| compound | symmetry | system | functional | remark | result | measured |
|---|---|---|---|---|---|---|
| B3 zinc monoxide | - | (110) in-plane biaxial strain of -1.6% | Tersoff (force field) | - | energy relative to the unstrained cell 1.965 meV/atom; mean in-plane stress, positive in tension -1.139 GPa | - |
| AgCl5Li4 | R-3m, rhombohedral | - | r2SCAN | - | static permittivity 13.0 | - |
| ZnZrTa | Cmme | on the lattice of MgZrTa | r2SCAN | - | density of states within about 0.2 eV of the Fermi level 1.061 states/eV per atom; Drude plasma energy (mean over directions) 4.555 eV; resistivity times mean free path, ρλ (mean over directions) 10.60 10⁻¹⁶ Ω m² | - |
| LiGaSe2 | I-42d | - | HSE06 | - | calculated band gap 3.18 eV | band gap = 3.4 eV (powder, optical band gap) |
| KNaRbSb | F-43m, cubic | - | PBEsol | without LO-TO splitting | top optical phonon 126 cm⁻¹ | - |
| CaIrLa2 | R-3m, rhombohedral | - | PBEsol | - | energy of formation -0.36 eV per atom | - |
| BiNbTiV | I4/mmm, tetragonal | (100) in-plane biaxial strain of +0.5% | r2SCAN | - | calculated band gap 0.00 eV | - |
| TiV | Imma, orthorhombic | - | PBEsol | - | lowest optical phonon at the zone centre (negative if imaginary) -25.39 cm⁻¹ | - |
| stannic sulfide (SnS2) | R-3m, rhombohedral | - | r2SCANh | - | calculated band gap 1.96 eV | SnS2 (hexagonal, P-3m1): band gap = 2.3 eV |
| Br6Mo | P-31m, trigonal | at 3 gigapascals | r2SCAN+D3(BJ) | - | calculated band gap 0.17 eV | - |
| Ba2CeRuO6 | Fm-3m | - | HSE06 | - | calculated band gap 0.00 eV | - |
| InGaAl3Sb5 | Imm2 | - | PBEsol | - | mean electron mass 0.06 electron masses | - |